Calculated properties

| Formula | Symmetry | System | Theory | Result | expt. |
|---|---|---|---|---|---|
| K6TaNb5O18 | Pmm2 | - | r²SCAN | energy of formation -2.80 eV per atom | - |
| orthorhombic cesium copper thorium sulfide (Cs2Cu2ThS4) | Pnnm | (010) face | r²SCAN | surface energy 0.23 J/m² | - |
| cubic lithium tantalum oxide (LiTa3O3) | Pm-3m | - | r²SCAN | bulk modulus 254 GPa | - |
| PbF2 | P42/mnm | - | HSE | volume 20.8 Å³ per atom | PbF2 (Fm-3m): volume 17.38 Å³/atom (diffraction) |
| orthorhombic Li3Ba3YSc2O9 | C222_1 | - | HSE | theoretical band gap 4.43 eV | - |
| LuHfN2 | R-3m | - | GGA-PBEsol | volume 12.1 Å³ per atom | - |
| tetragonal intermetallic V9Mn8Fe2 | I4/mmm | (001) face | r²SCAN | work function 3.96 eV | - |
| orthorhombic CuUO3Cl | Imma | - | r²SCAN+rVV10 | energy of formation -2.30 eV per atom | - |
| L21 Ni2MnGa | - | - | r²SCAN | energy of formation -0.38 eV per atom | formation enthalpy -119 kJ/mol (give or take 0.04, by high-temperature direct reaction calorimetry) |
| tetragonal intermetallic Mg2Ti2Ru | I4/mmm | - | SCAN | volume 17.8 Å³ per atom | - |
| tetragonal magnesium zirconium antimonide (MgZrSb) | P4/nmm | - | r²SCAN+rVV10 | net moment 0.00 μB per atom | - |
| Cu2CdSnTe3Se | Cm | - | HSE | theoretical least direct gap 0.65 eV | - |
| monoclinic ZnBeSi2N4 | Pc | (210) face | r²SCAN | surface energy 2.29 J/m² | - |
| Sc2Hf3Ge4 | Pnma | (100) surface | r²SCAN | work function 3.66 eV | - |
| tetragonal tantalum vanadium carbide (Ta4VC5) | I4/m | - | r²SCAN | density 12.80 g/cm³; energy above competing phases 20 meV/atom; states at Fermi level 0.30 per eV per atom | - |
| NbMoO4 | P-1 | - | r²SCAN | bulk modulus 176 GPa | - |
| defect chalcopyrite CdIn2Te4 | - | (101) face | r²SCAN+rVV10 | surface energy 0.46 J/m² | - |
| Li3Sr3Nd3Mg17Zn3 | R3m | - | r²SCAN | density 3.03 g/cm³; states at Fermi level 0.599 per eV per atom | - |
| CuScTi10O22 | C2/m | (001) surface, on: cation | r²SCAN+U | adsorption energy of CO on a metal or metalloid ion -1.42 eV; adsorption energy of H2O on a metal or metalloid ion -0.78 eV; adsorption energy of CO on a metal or metalloid ion less that of H2O -0.64 eV | - |
| Lu2MgS4 | Fd-3m | - | r²SCAN | theoretical band gap 2.33 eV | - |
| Ba7Sr6Hg(O2)14 | P1 | - | r²SCAN | electronic permittivity by r2SCAN 3.46 | - |
| tetragonal intermetallic Rh2TiIn | I4/mmm | (100) face | r²SCAN | work function 4.33 eV | - |
| 2H-WS2 | P6_3/mmc | - | an optimally tuned hybrid with spin-orbit coupling | theoretical band gap 1.33 eV | band gap 1.4 eV (layered van der Waals crystal, 300 K, ionic liquid-gated ambipolar transistor transfer curves) |
| tetragonal intermetallic Pd3Cu21Ag2Au10 | P4/mmm | - | r²SCAN | net moment 0.00 μB per atom | - |